DFT results

Measurements on the (10-10) surface of ZnO (P63mc) find an ionisation energy of 7.82 eV ((10-10) face). At the HSE06@PBE level, the (10-10) surface of wurtzite ZnO (P63mc) (5.6 Å film) shows an E_vac − E_VBM of 7.37 eV.
At the GGA-PBE level, a sheet of WMoSe4 (Pmma) (3-layer) shows an E_vac − E_VBM of 4.89 eV.
As measured, MoTe2 (P63/mmc) has an ionisation energy of 4.9 eV ((0001) face, photoemission). According to HSE06@PBE, a sheet of 2H-molybdenum(IV) telluride (P6_3/mmc) (2-layer) has an E_vac − E_VBM of 4.92 eV.
In experiments on GaAs (F-43m), the ionisation energy is 5.4 eV (clean surface prepared in UHV, approximate). At the PBE+D3(BJ) level, the (10-10) surface of wurtzite GaAs (P63mc) (10.4 Å film) shows an E_vac − E_VBM of 4.89 eV.
As measured, GaSb (F-43m) has an ionisation energy of 4.8 eV (photoemission threshold). According to PBE+D3(BJ), the (10-10) surface of wurtzite GaSb (P63mc) (11.2 Å film) has an E_vac − E_VBM of 4.34 eV.
At the GGA-PBE level, a (110)-oriented surface of CsKTe3 (Cmc2_1) (13.9 Å slab) shows an E_vac − E_VBM of 4.30 eV.
According to revTPSS, a (010)-oriented surface of calcium dicarbide-II (C2/c) (8.2 Å slab) has an E_vac − E_VBM of 5.38 eV.
According to DFT-LDA, a (11-20)-oriented surface of GeSi3 (P3m1) (H-passivated thin film, t = 7.7 Å) has an E_vac − E_VBM of 4.92 eV.
At the GGA-PBE level, a (11-20) film of NaCrSe2 (approximately 8 Å thick, indexed in the ordered unit cell, with Hg on the outermost Na sites) shows an E_vac − E_VBM of 5.10 eV.
At the GGA-PBEsol level, a (11-20)-oriented surface of lanthanum yttriate (P3m1) (5.7 Å slab) shows an E_vac − E_VBM of 3.89 eV.
At the HSEsol level, a sheet of tungsten(IV) telluride shows an E_vac − E_VBM of 5.10 eV.
At the HSE level, a (111)-oriented surface of diamond cubic elemental silicon (Fd-3m) (H-passivated thin film, t = 9.5 Å) shows an E_vac − E_VBM of 5.23 eV.
Measurements on ZnTe (cubic) find an ionisation energy of 5.76 eV (298 K, photoelectric threshold). According to HSEsol, a (11-20)-oriented surface of wurtzite zinc telluride (P6_3mc) (8.7 Å slab) has an E_vac − E_VBM of 5.98 eV.
At the rVV10 level, a (100)-oriented surface of RbAuI3 (C2/m) (11.7 Å slab) shows an E_vac − E_VBM of 5.19 eV.
At the GGA-PBE level, a (110)-oriented surface of rutile hafnium dioxide (P4_2/mnm) (13.8 Å slab) shows an E_vac − E_VBM of 7.35 eV.
According to GGA-PBE, the (11-20) surface of In4AlP3As2 (R3m) (8.2 Å film) has an E_vac − E_VBM of 5.06 eV.